First-principles data

Ti7CN6 (space group R-3m), +1.2% uniaxial strain along [0001]
functional: PET-OMat-S (machine-learned potential)
mean atomic volume: 9.8 Å^3/atom

NiPd (space group R-3m)
functional: PBEsol
mean atomic volume: 12.7 Å^3/atom

calcium titanium oxide (CaTi2O4) (space group No. 63), -0.8% uniaxial strain along [010]
functional: PBE
mean atomic volume: 10.9 Å^3/atom
experiment: unstrained CaTi2O4 (Cmcm): volume = 10.87 Å³/atom (diffraction)

CdTeO4 (space group No. 216), at 1.5 GPa
functional: PBEsol
mean atomic volume: 29.9 Å^3/atom

Si4Ge3C (space group No. 215), +3% biaxial strain in the (001) plane
functional: GFN1-xTB (tight binding)
mean atomic volume: 20.0 Å^3/atom

ordered Mg0.5Zn0.5O (space group No. 115), -1.6% biaxial strain in the (110) plane
functional: r2SCAN
mean atomic volume: 11.7 Å^3/atom

scandium niobium oxide (ScNbO4) (space group No. 115), at 20 GPa
functional: BLYP
mean atomic volume: 10.1 Å^3/atom

HfSiO4 (space group P21), -1% biaxial strain in the (001) plane
functional: PBEsol
mean atomic volume: 20.4 Å^3/atom
experiment: unstrained HfSiO4 (I41/amd): volume = 10.73 Å³/atom (diffraction)

indium gallium aluminum phosphide (In2GaAl3P6) (space group No. 8)
functional: PBE
mean atomic volume: 22.5 Å^3/atom

indium aluminum phosphide (In5AlP6) (space group No. 6)
functional: PET-MAD-S 1.6+D3(BJ) (machine-learned potential)
mean atomic volume: 24.4 Å^3/atom

intermetallic Rh2NiCu2Al5 (space group No. 12), +1.6% uniaxial strain along [010]
functional: SevenNet-0 (machine-learned potential)
mean atomic volume: 14.2 Å^3/atom

2H-WSe2
functional: r²SCAN+D3(BJ)
mean atomic volume: 20.5 Å^3/atom
experiment: volume = 20.26 Å³/atom (diffraction)

ZrTi4N5 (space group Immm), -1% biaxial strain in the (001) plane
functional: GFN1-xTB (tight binding)
mean atomic volume: 9.2 Å^3/atom

ordered Ba0.5Ca0.5F2 (space group No. 166)
functional: revPBE+D3(BJ)
mean atomic volume: 17.5 Å^3/atom

WMoP2As2 (space group Cm), +1% uniaxial strain along [001]
functional: PET-MAD-S 1.6 (machine-learned potential)
mean atomic volume: 16.1 Å^3/atom

intermetallic IrRhCo2 (space group No. 166)
functional: MACE-MPA-0 (machine-learned potential)
mean atomic volume: 13.0 Å^3/atom